## scheelite-type barium tungstate
PBE+U results
computed Eg^dir: 4.82 eV

## defect chalcopyrite cadmium thiogallate
HSEsol results
lattice constant a: 5.536 Å
lattice constant c: 10.130 Å
expt.: a = 5.577, c = 10.08 Å (thiogallate)

## monoclinic Ba3Sr2Ti5O15 (C2/m, no. 12)
r²SCAN+D3 results
V/N: 12.3 A^3/atom

## Ni3S2 (R32)
vdW-DF3-opt2 results
longitudinal sound speed cl: 5.94 km s⁻¹
transverse speed of sound: 3.09 km s⁻¹
Debye temperature: 434 K

## beta-ruthenium tetraphosphide
r2SCAN results
V/N: 15.6 A^3/atom
expt.: volume = 15.44 Å³/atom (diffraction)

## bismite (bismuth(III) oxide), structure relaxed at the r²SCAN level
LC-ωPBE results
computed Eg^dir: 8.32 eV
expt.: Bi2O3 (β, tetragonal, P-421c): band gap = 2.58 eV

## orthorhombic K2AgVS4 (Fddd, no. 70)
RPBE results
ΔEf: -0.95 eV atom⁻¹

## orthorhombic Ba2SmInTe5 (Cmc2_1, no. 36)
vdW-DF2 results
V/N: 40.9 A^3/atom
expt.: volume = 35.76 Å³/atom (153 K, diffraction)

## Cr3C2 (Pnma)
r²SCAN+D3 results
spin moment at the Cr site: 1.55 μB
spin moment at the C site: 0.07 μB

## skutterudite rhodium triarsenide
r²SCAN+rVV10 results
B0: 133 GPa
expt.: bulk modulus = 130 GPa (skutterudite)

## Na2ZnSn2S6 (Fdd2), on the r2SCAN+rVV10 structure
HLE17 results
computed Eg^dir: 2.20 eV
expt.: band gap = 2.71 eV (orthorhombic)

## β-brass (CuZn) (Pm-3m)
PBEsol results
single-crystal elastic constant C33: 146 GPa
single-crystal elastic constant C44: 98.0 GPa
single-crystal elastic constant C66: 98.0 GPa
expt.: C44 = 82 GPa (B2, single crystal, 298 K)

## orthorhombic VIr
LDA results
lattice constant a: 5.729 Å
unit cell dimension b: 6.622 Å
lattice constant c: 2.760 Å
expt.: a = 5.791, b = 6.756, c = 2.796 Å (diffraction, on the paper's own axes)

## orthorhombic Cs2CdSn3Se8 (P2_12_12_1, no. 19), geometry optimized at the r²SCAN+rVV10 level
G₀W₀@HSE06 results
computed bandgap: 2.64 eV
expt.: band gap = 2.16 eV (orthorhombic)

## rock salt rubidium iodide
PBE+D3 results
longitudinal sound speed cl: 2.26 km s⁻¹
transverse speed of sound: 1.21 km s⁻¹
Debye temperature: 101 K
expt.: longitudinal speed of sound = 2.24 km/s (298 K), transverse speed of sound = 1.179 km/s (NaCl structure, polycrystal, derived from elastic constants and density, VRH average), Debye temperature = 103 K (0 K)

## monoclinic double perovskite strontium yttrium niobate
RPBE results
ΔEf: -2.92 eV atom⁻¹

## pseudowollastonite-type strontium metasilicate
MS2 results
computed bandgap: 5.00 eV

## spinel CdIn2O4 (Fd-3m), on the r2SCAN structure
r²SCAN0 results
computed Eg^dir: 3.65 eV

## As2O5 (P212121)
SCAN results
ΔEf: -1.21 eV atom⁻¹
expt.: formation enthalpy = -217.9 kcal/mol (291 K)

## orthorhombic rubidium titanyl phosphate (RbTiO(PO4)) (Pna2_1, no. 33)
vdW-DF-cx results
B0: 85 GPa

## PtSe2 (P-3m1)
r²SCAN+D4 results
ΔEf: -0.45 eV atom⁻¹

## orthorhombic RbPSe6 (Pca2_1, no. 29), geometry optimized at the r²SCAN+rVV10 level
an optimally tuned hybrid with spin-orbit coupling results
computed bandgap: 3.05 eV

## perovskite potassium copper fluoride (I4/mcm, no. 140)
r²SCAN+D3 results
spin moment at the Cu site: 0.73 μB
expt.: ordered moment = 0.48 μB (polytype a, for Cu)

## tetragonal HfAg (P4/nmm, no. 129)
revPBE results
ΔEf: -0.11 eV atom⁻¹

## cubic sodium iodide (NaI) (Fm-3m, no. 225)
r²SCAN+D4 results
single-crystal elastic constant C33: 37.8 GPa
single-crystal elastic constant C44: 8.3 GPa
single-crystal elastic constant C66: 8.3 GPa
expt.: C44 = 7.33 GPa (300 K)

## empressite (AgTe)
r2SCAN results
V/N: 26.8 A^3/atom
expt.: volume = 25.74 Å³/atom (diffraction)

## β-iron(II) selenide (P4/nmm, no. 129)
LDA results
longitudinal sound speed cl: 3.50 km s⁻¹
transverse speed of sound: 2.01 km s⁻¹
Debye temperature: 225 K
expt.: Debye temperature = 223 K (in the orthorhombic phase below about 90 K, from the low-temperature heat capacity, on a single crystal)

## rhombohedral Na3Sn2ClF6 (R-3c, no. 167), structure relaxed at the r²SCAN level
DD-RSH-CAM with spin-orbit coupling results
computed Eg^dir: 6.05 eV

## iseite (Mn2Mo3O8)
r²SCAN0 results
ΔEf: -2.15 eV atom⁻¹

## alpha-Sm (R-3m)
B3LYP results
remark: 4f moments left out
net magnetization: 0.00 μB/atom

## zinc-blende BP (F-43m)
vdW-DF-cx results
longitudinal sound speed cl: 11.3 km s⁻¹
transverse speed of sound: 7.36 km s⁻¹
Debye temperature: 1055 K
expt.: Debye temperature = 982 K

## orthorhombic germanium disulfide
LDA results
ΔEf: -0.32 eV atom⁻¹
expt.: GeS2 (phase not stated): formation enthalpy = -125.4 kJ/mol (298 K)